AuBO<sub>2</sub> (space group C2/c, No. 15) was studied in rev-vdW-DF2, where its average electron effective mass equals 0.78 m₀.
Within MACE-MPA-0 (machine-learned potential), Pd<sub>2</sub>P (space group Cmc2<sub>1</sub>, No. 36) (remark: doubtful: it relaxed to a cell whose proportions differ from the given one's by over 8%) is found to have a Voigt–Reuss–Hill shear modulus of 22.75 GPa, a Young's modulus (Voigt–Reuss–Hill average) of 64.72 GPa, a Poisson's ratio ν<sub>H</sub> in the Hill approximation of 0.423, a longitudinal acoustic velocity (polycrystalline average) of 4.338 km/s, a transverse elastic wave velocity in the polycrystal of 1.588 km/s and a Debye characteristic temperature from elastic data of 217.9 K.
Within WC, Ge substituting for Al (next to 2 Al, 8 Cu and 2 Ti) in TiNiCu4Al2 (space group Pmmm) (under +1% of biaxial strain in the (010) plane ({100} on the underlying tetragonal axes), 25% Ge) is found to have an average DOS within approximately ±0.4 eV of the Fermi level of 0.571 states/eV per atom.
A substitutional La impurity at the Ba site (site 1 of 2) in 6H-barium ruthenate (space group P6<sub>3</sub>/mmc, No. 194) (sublattice concentration 1/6) was studied in DFT-PBEsol, where its substitutional energy equals -1.33 eV.
In substituting for Al (site 1 of 6) in RhCu3Al6 (space group P3m1) (1 in 18) was studied in MACE-MPA-0 (machine-learned potential), where its substitutional energy equals 0.67 eV.
A neutral Al vacancy (site 1 of 4) in TiAg2Al9 (space group P4/mmm) (48-atom cell, from the pure elements) was studied in r2SCAN+D3(BJ), where its E<sub>form</sub> equals 0.93 eV.
MnPtCuAl (space group F-43m, No. 216) was studied in DFT-HSE06, where its average DOS within approximately ±0.2 eV of the Fermi level equals 0.282 states/eV per atom, its spin polarization P close to the Fermi level equals -13.21 % and its highest spin moment of any atom equals 4.182 μ_B.
A 2D sheet of platinum(IV) sulfide (space group R-3m, No. 166) (layer count 1) was studied in SCAN (remark: doubtful), where its harmonic mean of the directional hole effective masses equals 0.782 m₀.
Neutral antisite Ga on the In sublattice (site 1 of 3) in In<sub>3</sub>Ga<sub>4</sub>PAs<sub>6</sub> (space group R3m, No. 160) (cell size N<sub>atoms</sub> = 42) was studied in DFT-HSE06, where its calculated widest DOS gap near the Fermi level E<sub>F</sub> equals 0.612 eV and its calculated energy of the lowest unoccupied state relative to the highest occupied state equals 0.612 eV.
Within PBE0, neutral O in an interstitial position in TiSnS<sub>3</sub>Se (space group P3m1, No. 156) (cell size N<sub>atoms</sub> = 36) is found to have a calculated widest DOS gap near the Fermi level E<sub>F</sub> of 1.514 eV and a calculated energy of the lowest unoccupied state relative to the highest occupied state of 1.514 eV.
Within rSCAN, neutral antisite K on the Ag sublattice in KMgAgSe<sub>2</sub> (space group Cmme, No. 67) (relative to the pure elements, supercell of 30 atoms) (remark: doubtful: it includes the strain energy of another functional's geometry) is found to have an E<sub>form</sub> of -1.15 eV.
Within DFT-r2SCAN, Mg substituting for In in Ba2In2O5 (space group C2/m) (1 in 8) (remark: doubtful) is found to have a calculated widest DOS gap near the Fermi level E<sub>F</sub> of 1.849 eV. Experiment gives Ba2In2O5 (Ima2) an optical gap of 2.94 eV (at an unstated temperature, by diffuse reflectance spectroscopy, on a polycrystal).
A substitutional Sn impurity at the P site in Be<sub>2</sub>GeSiP<sub>4</sub> (space group I-4, No. 82) (sublattice concentration 1/16) was studied in DFT-HSE06, where its calculated widest DOS gap near the Fermi level E<sub>F</sub> equals 0.339 eV and its calculated energy of the lowest unoccupied state relative to the highest occupied state equals 0.000 eV.
A substitutional In impurity at the Sb site in PdPt<sub>2</sub>Sb<sub>2</sub> (space group R-3m, No. 166) (sublattice concentration 1/14) was studied in DFT-r2SCAN, where its cell parameter a equals 4.022 Å, its unit cell dimension c equals 21.34 Å, its average nearest-neighbor distance at the 6-coordinate dopant site equals 2.744 Å and its volumetric strain based on volume per atom equals -0.086 %.
Within DFT-HSE06, Pb substituting for In (next to 12 Cu, 3 In and 1 Mg) in MgCu8In3 (space group P3m1) (1 in 9) is found to have an average DOS within approximately ±0.4 eV of the Fermi level of 0.186 states/eV per atom.
Ti<sub>5</sub>NbIr<sub>6</sub> (space group Immm, No. 71) was studied in HISS, where its calculated band gap E<sub>g</sub> equals 0.00 eV.